Computed values

bromellite (BeO), (11-20) surface plane, 13.5 Å thick
functional: GGA-PBEsol
surface energy per unit area: 1.58 J m⁻²

α-Bi2O3(010) surface [P21/c, #14], 12.1 Å thick
functional: GGA-PBEsol
surface energy per unit area: 0.38 J m⁻²

corundum-type Ti2O3 [R-3c], (10-11) surface, 4.2 Å film
functional: BLYP
ionisation energy: 3.16 eV

M'-TaYO4, nitrogen incorporated on the oxygen sublattice (4-fold site), x_N = 12.5%
functional: AM05
calculated widest gap in the density of states around E_F: 2.596 eV
calculated occupied-unoccupied gap: 0.000 eV
measured: TaYO4 (P2/c): optical gap = 5.1 eV (at an unstated temperature, from absorption and luminescence, on a powder)

Mn3InC [Pm-3m]
functional: r²SCAN
mean density of states in a window of roughly ±0.4 eV centred on E_F: 0.472 states/eV per atom
spin polarization P close to the Fermi level: -42.10 %
largest local spin magnetic moment μ_spin: 3.427 Bohr magnetons

CoBe(110) surface [Pm-3m, #221], 5.5 Å thick
functional: GGA-PBE
E_vac − E_F: 5.00 eV

ZrTi2NbN4 [R3m], (11-20) surface, 4.6 Å film
functional: GGA-PBE
remark: doubtful: it includes the strain energy of another functional's geometry
surface energy per unit area: 2.52 J m⁻²

TiVHf2Si4 [Pm, #6], tungsten incorporated on the vanadium sublattice, 1 in every 4 substituted
functional: r²SCAN
mean density of states in a window of roughly ±0.4 eV centred on E_F: 0.434 states/eV per atom

Ni2BaP2(100) surface [I4/mmm, #139], 4.0 Å thick
functional: DFT-LDA
mean density of states in a window of roughly ±0.2 eV centred on E_F: 0.442 states/eV per atom

Pb4AuRh(100) surface [I422, #97], 14.2 Å thick
functional: GGA-PBEsol
mean density of states in a window of roughly ±0.2 eV centred on E_F: 0.554 states/eV per atom

AlN [F-43m], C substituting for N, 1 in 27
functional: GGA-PBEsol
calculated widest gap in the density of states around E_F: 2.394 eV
calculated occupied-unoccupied gap: 0.000 eV
measured: undoped AlN (zinc blende, F-43m): band gap = 5.34 eV (indirect)

ZrO2 [P42/nmc], (100) surface, 10.8 Å film
functional: GGA-PBEsol
ionisation energy: 5.82 eV

Al2Ni(001) surface [Immm, #71], 8.0 Å thick
functional: PW91
remark: doubtful: it includes the strain energy of another functional's geometry
surface energy per unit area: 1.52 J m⁻²

ordered Sn0.125Si0.375Ge0.5 [P-43m, #215]
functional: GFN1-xTB (tight binding)
average volume per atom: 24.1 Å³/atom

Co2Mn(0001) surface [P-3m1, #164], 11.9 Å thick
functional: PET-OMat-S (machine-learned potential)
surface energy per unit area: 2.16 J m⁻²

Ba2HF3 [R3m], (11-20) surface, 6.6 Å film
functional: GGA-PBEsol
ionisation energy: 3.84 eV